PBEsol predicts that L12 IrMn3 has a volume of 11.9 Å³/atom.
PBEsol gives A15 Ti3Ir (Pm-3n) a volume of 15.2 Å³/atom. As measured, it has a volume of 15.64 Å³/atom (diffraction).
r²SCAN predicts that NiPS3 (#12) has a volume of 19.5 Å³/atom.
PBEsol gives orthorhombic PbCsBr3 a volume of 39.0 Å³/atom. Experiment gives it a volume of 39.66 Å³/atom (293 K, diffraction).